First-principles data

HISS+SOC gives Ba2Au in P-3m1 a minimum optical phonon frequency ω_min at the Γ point (imaginary modes negative) of 57.31 cm-1.
DFT-r2SCAN predicts that InGa₃P₃As in No. 160 (-1.5% biaxial (0001) strain at constant perpendicular cell length) has a minimum optical phonon frequency ω_min at the Γ point (imaginary modes negative) of 44.30 cm-1.
PET-OMAD-S+D3(BJ) (machine-learned potential) predicts that β-As2Te3 in R-3m has a minimum optical phonon frequency ω_min at the Γ point (imaginary modes negative) of 70.16 cm-1.
DFT-r2SCAN gives barium hexafluoroiridate(IV) in No. 166 (+0.75% isotropic strain within the (112̄0) plane) (remark: doubtful: the cells may be in different spin or electronic states, so their differences needn't come from the stated change) a minimum optical phonon frequency ω_min at the Γ point (imaginary modes negative) of -350.4 cm-1.
GAM gives CaCdAsH in No. 186 a minimum optical phonon frequency ω_min at the Γ point (imaginary modes negative) of 52.95 cm-1.
DFT-PBEsol predicts that Sr2ThCu2S5 in C2/m has a minimum optical phonon frequency ω_min at the Γ point (imaginary modes negative) of 55.61 cm-1.
DFT-PBEsol predicts that ScCu₄ZnAl₂ in No. 123 has a minimum optical phonon frequency ω_min at the Γ point (imaginary modes negative) of 60.13 cm-1.
DFT-PBEsol predicts that wurtzite-stannite MgCu₂SiSe₄ (-2.4% uniaxial deformation along [010]) has a minimum optical phonon frequency ω_min at the Γ point (imaginary modes negative) of 40.48 cm-1.
rVV10 predicts that CoTeI in No. 59 (at 2 gigapascals) has a minimum optical phonon frequency ω_min at the Γ point (imaginary modes negative) of 52.43 cm-1.
DFT-r2SCAN gives γ-Ge3N4 in Fd-3m (at 5 GPa) a minimum optical phonon frequency ω_min at the Γ point (imaginary modes negative) of 158.6 cm-1, a one-third of the trace of the high-frequency dielectric tensor of 6.173, a n_∞ (orientational average) of 2.485 and a double refraction (n_e − n_o) of 0.000. As measured, Ge3N4 (Fd-3m) at ambient pressure has a refractive index of 2.4 (Brillouin scattering combined with laser ultrasonics).
DFT-r2SCAN predicts that Zn₂Cd₄SeTe₅ in No. 156 (+1.5% isotropic strain within the (0001) plane) has a minimum optical phonon frequency ω_min at the Γ point (imaginary modes negative) of 20.88 cm-1.
DFT-HSE06 gives Ta2V2GeSi in P4mm a minimum optical phonon frequency ω_min at the Γ point (imaginary modes negative) of 97.29 cm-1.